Computed values

Experiment gives unstrained Ga (Cmce) a highest zone-centre phonon of 246 cm⁻¹ (Raman scattering).
Task: estimate the DFT (LDA) result for Ga-I ([010] axis strained uniaxially by +2%) (remark: without LO-TO splitting).
Answer: top zone-centre optical mode 241 cm^-1

Q: What does DFT (LDA) give for Sc<sub>2</sub>LuAlO<sub>6</sub> (P-6m2) (external pressure of 16 GPa)?
A: The hole conductivity effective mass (directional harmonic mean) is 1.488 m₀.

Q: What does DFT-PBEsol give for Mo<sub>6</sub>CoAg (Pm-3) (+1.6% (001) biaxial strain, out-of-plane dimension fixed)?
A: The net magnetization is 0.2 μB per atom.

Task: estimate the DFT-PBEsol result for Ta<sub>2</sub>O<sub>4</sub>S (C2/m) (external pressure of 1.5 GPa).
Answer: cell volume per atom 21 Å³/atom

Task: estimate the revPBE result for ScGaAs<sub>2</sub>O<sub>8</sub> (P-4) (remark: without LO-TO splitting).
Answer: top zone-centre optical mode 905 cm^-1

When Ti3Si0.5Al0.5C2 (alloy, P63/mmc) at ambient pressure is measured, the density is 4.35 g/cm³ (polycrystal, 298 K).
Q: What does DFT-PBE give for Ti<sub>6</sub>AlSiC<sub>4</sub> (P-6m2) (external pressure of 2 GPa)?
A: The a is 3.066 Å, the lattice parameter c is 18.10 Å, the theoretical density is 4.398 g/cm³, the average nearest-neighbor distance is 2.214 Å, the minimum distance from Ti to its nearest neighbors is 2.072 Å and the maximum first-shell Ti–neighbour separation r<sub>max</sub> is 2.195 Å.

Q: What does MACE-MPA-0+D3(BJ) (machine-learned potential) give for CSi3O8 (P3m1)?
A: The cell volume per atom is 15 Å³/atom.

Q: What does GW (G₀W₀@PBE) give for SnSi3C4 (P-43m) (-3.6% uniaxial strain along [111], other dimensions held)?
A: The calculated bandgap is 2.3 eV.

Q: What does WC give for WC-type VC (+2% biaxial strain parallel to (0001))?
A: The lowest optical phonon frequency at Γ (imaginary shown as negative) is 485.2 cm^-1.

When Ag (P63/mmc) is measured, the volume is 17.81 Å³/atom (diffraction).
Q: What does EAM (force field) give for 2H-Ag?
A: The cell volume per atom is 17 Å³/atom.

Q: What does PET-OMat-S (machine-learned potential) give for MnFe<sub>2</sub>CoPd<sub>2</sub> (P2/m)?
A: The bulk modulus K is 158 GPa.

Q: What does DFT-PBE give for Ga<sub>5</sub>NP<sub>2</sub>As<sub>2</sub> (R3m)?
A: The calculated bandgap is 0.0 eV.

Q: What does PBE0@PBE give for SnPtS<sub>4</sub> (C2/m) (+1% biaxial strain parallel to (100))?
A: The calculated bandgap is 1.7 eV.

In experiments on Fe2O3 (phase not stated), the band gap is 2.2 eV (bulk).
Task: estimate the optB86b-vdW result for Fe<sub>2</sub>O<sub>3</sub> (R-3c).
Answer: calculated bandgap 0.0 eV

Task: estimate the DFT-r2SCAN result for ReMoO6 (P2/m) (remark: doubtful).
Answer: energy relative to the Cmmm ordering 1.339 meV atom⁻¹

Task: estimate the revTPSS result for Ge<sub>3</sub>Si<sub>11</sub> (R3m) ([0001] axis strained uniaxially by -1%).
Answer: E<sub>strained</sub> − E<sub>unstrained</sub> 1.132 meV atom⁻¹ and applied uniaxial stress (σ > 0 for tension) -1.722 GPa

Task: estimate the DFT-PBEsol result for KCrO<sub>2</sub> (C2/m) (+2% (100) biaxial strain, out-of-plane dimension fixed).
Answer: average nearest-neighbor distance 2.186 Å, minimum distance from O to its nearest neighbors 2.030 Å and maximum first-shell O–neighbour separation r<sub>max</sub> 2.044 Å

Q: What does MACE-MPA-0 (machine-learned potential) give for La<sub>6</sub>CdInC<sub>2</sub> (P4/mmm) (+2.4% biaxial strain parallel to (110))?
A: The cell volume per atom is 29 Å³/atom.

Q: What does DFT-PBE give for TaTi<sub>3</sub>Si<sub>4</sub> (Pmmm) (+1% (100) biaxial strain, out-of-plane dimension fixed)?
A: The average nearest-neighbor distance is 2.617 Å, the minimum distance from Ti to its nearest neighbors is 2.600 Å and the maximum first-shell Ti–neighbour separation r<sub>max</sub> is 2.953 Å.

Task: estimate the DFT-r2SCAN result for CaPd<sub>2</sub>Ge<sub>2</sub> (I4/mmm).
Answer: DOS within ~0.2 eV of E<sub>F</sub> 0.497 states/eV per atom

Task: estimate the LAK result for Ag<sub>2</sub>CuSn (P2<sub>1</sub>/m).
Answer: calculated bandgap 0.0 eV

Task: estimate the PET-OMat-S (machine-learned potential) result for TaSiC2 (P63mc) (at 9 GPa).
Answer: cell volume per atom 12 Å³/atom

Task: estimate the MACE-MPA-0 (machine-learned potential) result for Mg<sub>4</sub>S<sub>3</sub>Te (P3m1).
Answer: cell volume per atom 26 Å³/atom

Task: estimate the DFT-r2SCAN result for a 2D sheet of InS (uniaxially strained by +2.4% along a shortest lattice vector, transverse dimensions unchanged).
Answer: electron affinity χ 4.4 eV

Q: What does DFT-r2SCAN give for SnGeSe<sub>4</sub> (Cmmm)?
A: The E<sub>form</sub> is -0.1 eV per atom.

Q: What does MACE-MPA-0 (machine-learned potential) give for Ba2PdWO6 (Fm-3m)?
A: The cell volume per atom is 15 Å³/atom.

Q: What does DFT-PBEsol give for Ni<sub>3</sub>O<sub>4</sub> (Fd-3m)?
A: The cell volume per atom is 9 Å³/atom.

Q: What does rev-vdW-DF2 give for GeC<sub>11</sub> (P-6m2)?
A: The theoretical density is 2.736 g/cm³, the average nearest-neighbor distance is 1.530 Å, the a is 2.649 Å, the lattice parameter c is 20.44 Å and the average distance from the Ge site to its 3 nearest neighbors is 1.530 Å.

Q: What does B3LYP give for SrCaF<sub>4</sub> (R-3m)?
A: The calculated direct band gap is 9.586 eV.

Q: What does MACE-MPA-0 (machine-learned potential) give for rutile IrO<sub>2</sub> (+1.5% (001) biaxial strain, out-of-plane dimension fixed)?
A: The lowest optical phonon frequency at Γ (imaginary shown as negative) is 144.3 cm^-1.

Task: estimate the DFT-PBE result for BaTi<sub>3</sub>O<sub>6</sub> (P4/mmm).
Answer: a 3.968 Å, lattice parameter c 7.720 Å, theoretical density 5.149 g/cm³, average nearest-neighbor distance 2.089 Å, minimum distance from Ba to its nearest neighbors 2.806 Å and maximum first-shell Ba–neighbour separation r<sub>max</sub> 2.924 Å

Q: What does DFT-PBE give for LaAu<sub>3</sub>GeAl (P2/m)?
A: The DOS within ~0.2 eV of E<sub>F</sub> is 0.400 states/eV per atom.